strontium aluminum hafnium oxide (SrAl<sub>6</sub>HfO<sub>12</sub>) [C2, monoclinic] (biaxially strained by +1.5% in the (001) plane) was studied in HSE06@PBE, where its computed minimum direct band gap equals 5.184 eV. Zn3In2S6 [P3m1] (+2.4% biaxial strain in the (0001) plane) was studied in HSE06@PBE, where its computed minimum direct band gap equals 1.287 eV. As measured, unstrained Zn3In2S6 (P3m1) has a band gap of 2.8 eV (optical absorption). intermetallic AlAg [C2/m, monoclinic] was studied in DFT (PBEsol), where its electronic density of states near the Fermi level (within about 0.2 eV) equals 0.369 states/eV per atom and its average v<sub>F</sub> equals 9.435 10⁵ m/s. Within GLLB-SC, SnSi<sub>3</sub>O<sub>8</sub> [R3m, rhombohedral] (under an applied pressure of 7.5 GPa) is found to have a computed band gap of 6.95 eV. Within DFT (PBE), cobalt nickel silicide (Co<sub>2</sub>NiSi<sub>6</sub>) [I4/mmm, tetragonal] (biaxially strained by +0.8% in the (110) plane) is found to have an electronic density of states near the Fermi level (within about 0.2 eV) of 0.260 states/eV per atom, an E(ε) − E(0) of 1.032 meV per atom and a direction-averaged in-plane stress σ<sub>ip</sub> (positive for tension) of 1.631 GPa. Within mBJ, cadmium mercury zinc sulfide (CdHg<sub>2</sub>Zn<sub>2</sub>S<sub>5</sub>) [Imm2, orthorhombic] is found to have a m<sub>e</sub>* of 0.23 m0. ruthenium dioxide [Fm-3m, cubic] was studied in MACE-MPA-0 (machine-learned potential), where its cell volume per atom equals 9.7 Å^3/atom. Measurements on RuO2 (P42/mnm) find a volume of 10.45 Å³/atom (diffraction). Within DFT (PBE), zirconium titanium silicide (ZrTi<sub>3</sub>Si<sub>4</sub>) [Pm, monoclinic] (biaxially strained by -1% in the (001) plane) is found to have a cell volume per atom of 15.5 Å^3/atom.